Computed values

Formula & Space group & Case & Functional & Calculated smallest direct gap [eV] & experiment \\
\hline
CdO3Ti & Cmc2_1, no. 36 & in the unit cell of ZnTiO3 & HSE06 & 3.888 & unstrained CdO3Ti (Pnma): band gap 2.8 eV (powder, diffuse reflectance) \\
POFCl2 & P21/c & at 4 GPa & HSE06+D3(BJ) & 7.322 & - \\
Br3ClCs2Hg & Immm, no. 71 & -0.5% (100) biaxial strain & HSE06 & 3.132 & - \\
STeW & P-6m2, no. 187 & - & HISS & 0.166 & - \\
As2CsMg4P & P4/mmm, no. 123 & P = 1.5 GPa & vdW-DF3-opt1 & 1.125 & - \\
O2Pt & P-3m1, no. 164 & in the unit cell of NiO2 & DD-PBE0 & 3.023 & - \\
Ba2BiLi2Sb & P-6m2, no. 187 & - & r2SCAN+D4 & 1.178 & - \\
Cd4MgSe5 & I-4m2, no. 119 & - & PBEsol & 0.811 & - \\
C2CsO2 & C2/m, no. 12 & +2.4% [010] uniaxial strain & N12-SX & 4.354 & - \\
InLa2O6Sc & R-3, no. 148 & in the unit cell of La2AlInO6 & LDA & 4.809 & - \\
Sb4BNAs4 & I-4 & - & HSE06 & 1.021 & - \\
AlO4ScZn & R3m, no. 160 & +2.4% [0001] uniaxial strain, lateral dimensions fixed & HSE06 & 4.860 & - \\